First-principles data

* ordered Sn0.5Si0.5C (space group P-4m2): r2SCAN+rVV10 mean atomic volume 12.9 Å³/atom
* Cs4Au6S5 (space group P31m), 2 GPa: r2SCAN mean atomic volume 29.9 Å³/atom; vs lab value: Cs4Au6S5 (P31m) at ambient pressure: volume = 32.04 Å³/atom (diffraction)
* CrVAs2Cl2 (space group P-6m2), [11-20] axis strained uniaxially by +1%: LDA (remark: doubtful) total magnetic moment per atom 0.07 μB/atom
* Janus SnSSe (space group P3m1): PBE+D3(BJ) C33 31.68 GPa, C44 10.86 GPa
* ordered Zr0.5Ti0.5Se2 (space group I-4m2), +4.5% biaxial strain in (001), no Poisson relaxation: revPBE (remark: doubtful) density of electronic states g(E) within roughly 0.2 eV on either side of the Fermi level 0.150 states/eV per atom
* Ga2Bi2Te3 (space group R-3m): PBE+D3(BJ) density of electronic states g(E) within roughly 0.2 eV on either side of the Fermi level 0.458 states/eV per atom
* NiAgCu2 (space group R3m): EAM (force field) VRH shear modulus G 28.22 GPa, Young's modulus E in the Hill approximation 78.37 GPa, C11 159.2 GPa, C12 92.81 GPa, C13 86.47 GPa, C33 208.4 GPa
* HgGe2Br6 (space group P-3m1): rVV10 compression modulus 22 GPa